DFT results

When NiSO4·H2O (C2/c) is calculated with vdW-DF3-opt2, the elastic modulus C33 is 101 GPa, the elastic modulus C44 is 37.9 GPa and the elastic modulus C66 is 22.6 GPa.

When orthorhombic Ni2Si is calculated with RPBE, Reuss's bound, as under hydrostatic pressure, the bulk elastic modulus is 171 GPa. When Ni2Si (Pnma) is measured, the bulk modulus is 147 GPa (orthorhombic Pbnm, x-ray diffraction).

We ran rVV10 on Pb2V2O5(SeO3)2 (P-1) and found that its formation energy is -1.71 eV atom⁻¹.

We ran rVV10 on chalcopyrite CuGaSe2 (I-42d, no. 122) and found that its bulk elastic modulus is 59 GPa. In experiments on it, the bulk modulus is 71 GPa (chalcopyrite).

When huebnerite MnWO4 is calculated with MS2, the bulk elastic modulus is 137 GPa. In experiments on it, the bulk modulus is 131 GPa (single crystal, high-pressure single-crystal diffraction of Macavei and Schulz).

When BaSn5 (P6/mmm, no. 191) is calculated with r²SCAN, the v_L is 2.95 km s⁻¹, the transverse sound velocity v_t is 1.46 km s⁻¹ and the θ_Debye is 151 K. Experimentally, it has a Debye temperature of 182.5 K (hexagonal, AlB2-derived variant, single crystal, calorimetric, relaxation heat capacity).

We ran PBEsol on Na2B8O13 (P21/c) and found that its formation energy is -2.45 eV atom⁻¹. Measurements on it find a formation enthalpy of -5902.8 kJ/mol (298 K).

When IrGe (Pnma, no. 62) is calculated with PET-OMat (a learned potential that was trained on PBE), at its own relaxed structure and not DFT's, the V/N is 16.0 A^3/atom. When it is measured, the volume is 15.37 Å³/atom (diffraction).